DFT results

r²SCAN gives TaSn<sub>2</sub> (space group Fddd, No. 70) (axes a < b < c) a lattice parameter a of 5.675 angstrom, a lattice parameter b of 9.815 angstrom and a cell length c of 19.265 angstrom. In the lab, it shows a = 5.628, b = 9.801, c = 19.177 Å (diffraction, on the paper's own axes). HSE06-D3//r2SCAN+rVV10 predicts that MoCl<sub>5</sub> adsorbed on single-layer MoS<sub>2</sub> without a substrate (coverage 0.72 per nm², intact) (remark: not checked against measurements) has an E<sub>ads</sub> (negative for stable adsorption) of -0.80 eV. LAK on r2SCAN geometries gives an H that isn't a hydroxyl's at interstitial H (charge 0; with a neutral H atom or a hole on O) in a-InGaZnO<sub>4</sub> cooled at a rate of 3 × 10¹² K/s (remark: a learned potential made the glass; such forms are almost never the stable ones; most sites ionize in HSE06) an isotropic ¹H hyperfine coupling (mean over the 5 sites where it's bonded to 2 Zn) of 794 MHz. r2SCAN ΔSCF gives an O atom (neighbours Ga at 1.88 Å (which has 4 O), Zn at 1.92 Å (4 O), Zn at 1.95 Å (4 O)) in amorphous In-Ga-Zn-O (In:Ga:Zn = 1:2:1) (defect-free, quenched sample 4) (remark: not checked against measurements; a learned potential made the glass) an O 1s core-level shift (CLS) from the mean O binding energy in the pristine film of -0.24 eV. scalar-relativistic MP2 predicts that an isolated pair of neutral Ar and Cu atoms (lowest electronic state found, head-on collision, by centre-of-mass energy) (remark: not checked against measurements) has a minimum internuclear distance at a collision energy of 1000 eV of 0.501 angstrom and a minimum internuclear distance at a collision energy of 3000 eV of 0.3333 angstrom. transition-state theory on r2SCAN+rVV10 predicts that the reaction [C2F3O2]* + Ru(EtCp)2 → EtCp* + [C2F3O2]Ru(EtCp) (Ru(EtCp)2 = bis(ethylcyclopentadienyl)ruthenium) at a full inhibitor layer of CF3COOH (bound by CF3COOH + OH* → C2O2F3* + H2O; 3.4 per nm²), less one molecule per cell, on non-crystalline SiO<sub>2</sub> with 4.1 surface OH groups per square nanometer (1.45 nm² cell, gas at 10 Pa) (remark: not checked against measurements; a higher saddle may lie on the way; from a constrained structure, not a true saddle; one patch of a glass that a learned potential made; the slab has a lower form; with estimated vibrations) has a log10(A / s⁻¹) for the reaction from the adsorbed state at 250 °C of 11.1 and a log10[k(250 °C)/s⁻¹] for the adsorbed precursor state reacting of -12.8. TASK gives nitrogen vacancy near the Al<sub>2</sub>O<sub>3</sub>/Al<sub>0.25</sub>Ga<sub>0.75</sub>N(0001) interface (4.0 Å into the Al0.25Ga0.75N from interface 1, the Ga face, (0001), of Al0.25Ga0.75N against Al2O3, at a site bonded to 2 Al + 2 Ga) (remark: one site in one model; a metastable level in HSE06; the same calculation in HSE06 missed its lab check) a Fermi level position above the Al<sub>0.25</sub>Ga<sub>0.75</sub>N VBM where the stable charge state changes between +3 and +2 of 0.07 eV. a collision-limit estimate on ωB97M-V//PBE0-D3(BJ) predicts that the gas-phase reaction MoO2(NMe2)2 → MoO2(NMe2) + NMe2 (remark: not checked against measurements) has an upper-limit estimate of log10(k<sub>∞</sub> / s⁻¹) at T = 200 °C of -14.7, an upper-limit estimate of log10(k<sub>∞</sub> / s⁻¹) at T = 300 °C of -8.6 and an upper-limit estimate of log10(k<sub>∞</sub> / s⁻¹) at T = 400 °C of -4.4. CCSD(T)//ωB97X-D3(BJ) predicts that dissociative electron attachment to gas-phase CCl<sub>2</sub>BrI yielding Br⁻ and CCl<sub>2</sub>I (remark: not checked against measurements) has an E<sub>th</sub> (thermochemical, 0 K) of -1.04 eV. harmonic transition-state theory on rev-vdW-DF2 predicts that cyclo[C(C)CCCCHCH](ads) → CC(C)CHCHCC(ads) on Ru(10-15) (remark: this method missed its lab check on barriers) has a decadic logarithm of the forward rate coefficient in s⁻¹ at 200 °C of 5.4, a decadic logarithm of the forward rate coefficient in s⁻¹ at 300 °C of 6.8, a decadic logarithm of the forward rate coefficient in s⁻¹ at 400 °C of 7.8 and a log10(k_−1/s⁻¹), reverse step, T = 300 °C of -1.8. GGA-PBEsol predicts that GaAs (space group F-43m, No. 216) (under a constant hydrostatic pressure of 4 GPa, in tension along [111], other stresses relaxed, stress and strain counted from the hydrostatic state) has a true stress at 1% elongation of 1.45 GPa, a true stress at 2.5% elongation of 3.55 GPa, a true stress at 5% elongation of 6.92 GPa, a true stress at 7.5% elongation of 9.99 GPa, a true stress at 10% elongation of 12.7 GPa and a true stress at 12.5% elongation of 14.9 GPa. rev-vdW-DF2 gives MoO<sub>2</sub>(NH<sub>2</sub>)Br<sub>2</sub> bound to the (001) face of β-Mo<sub>2</sub>N terminated by both molybdenum and nitrogen (remark: this method missed its lab check) a formation energy (reference states: Mo(s), HBr(g), NH<sub>3</sub>(g), H<sub>2</sub>O(g), H<sub>2</sub>(g)) of -6.53 eV. optB86b-vdW predicts that a 5-layer stack of WSe2 in AbA BcB CbC BcB CbC stacking (sites lettered from the bottom, anions in capitals) (remark: not checked against measurements) has a ⟨φ⟩_2 − ⟨φ⟩_1 (layer averages of the electrostatic potential at the atoms, numbered from the lowest layer) of -40.3 mV, a ⟨φ⟩_3 − ⟨φ⟩_2 (layer averages of the electrostatic potential at the atoms, numbered from the lowest layer) of -1.0 mV, a ⟨φ⟩_4 − ⟨φ⟩_3 (layer averages of the electrostatic potential at the atoms, numbered from the lowest layer) of -0.1 mV and a ⟨φ⟩_5 − ⟨φ⟩_4 (layer averages of the electrostatic potential at the atoms, numbered from the lowest layer) of -8.8 mV. r2SCAN + dilute-defect thermodynamics predicts that Pd<sub>2</sub>Si (space group P-62m, No. 189) (0.2 at.% excess Si) (remark: this method missed its lab check on diffusion in compounds; may not be converged with the cell's size; the crystal distorts easily, so it may depend on the cell) has an apparent c-axis diffusion activation energy at 300 °C, Pd antisite–vacancy complex mechanism, formation plus migration of 4.62 eV. transition-state theory on optB88-vdW//r2SCAN+rVV10 gives the reaction RuO4 → RuO3* + O* at a full inhibitor layer of trichloro(propyl)silane (bound by Si(nPr)Cl3 → SiC3H7Cl2* + Cl*; 2.0 per nm²) on bare Cu(111) (1.48 nm² cell, gas at 10 Pa) (remark: not checked against measurements; from a constrained structure, not a true saddle; the inhibitors move aside, over an unknown barrier; the rate leaves out the wait in a deeper state, so may be far too fast; the top may be a constrained point on the way into the layer; with estimated vibrations) a log10 of the net rate per site in s⁻¹ at 150 °C, ignoring competing reactions of 3.8, a log10 of the net rate per site in s⁻¹ at 250 °C, ignoring competing reactions of 3.3 and a log10 of the net rate per site in s⁻¹ at 350 °C, ignoring competing reactions of 2.9. transition-state theory on r2SCAN+rVV10 gives one NH3 molecule in methylated silica glass (SiCOH) with three Si atoms per methyl group (simulation cell Si<sub>30</sub>C<sub>10</sub>O<sub>55</sub>H<sub>30</sub>) (at one cell's bottleneck, centred 2.13 Å from the nearest atom of the undisturbed glass, closest contact H to O 1.85 Å) (remark: not checked against measurements; the glass is a bond-switching model; what the saddle joins is unconfirmed; a lower path may be missing; the top is approximate, as no saddle converged; uncertain by an order of magnitude or more; a real film may be far more permeable) a log₁₀[P/(mol m⁻¹ s⁻¹ Pa⁻¹)] (that cell, dilute gas, 200 °C) of -17.0 and a log₁₀[P/(mol m⁻¹ s⁻¹ Pa⁻¹)] (that cell, dilute gas, 400 °C) of -16.4.